antifluorite lithium selenide, chlorine substitutional on selenium, substituted fraction x = 1/16 | GGA-PBE | calculated widest gap near the Fermi level: 2.762 eV | calculated gap between filled and empty levels: 0.000 eV
vacancy-ordered double perovskite rubidium hexachlorostannate (space group #225), gallium substitutional on tin, substituted fraction x = 1/4 | GGA-PBEsol | calculated widest gap near the Fermi level: 2.400 eV | calculated gap between filled and empty levels: 0.000 eV; vs expt.: undoped Rb2SnCl6 (Fm-3m): optical gap = 4.42 eV (powder, diffuse reflectance)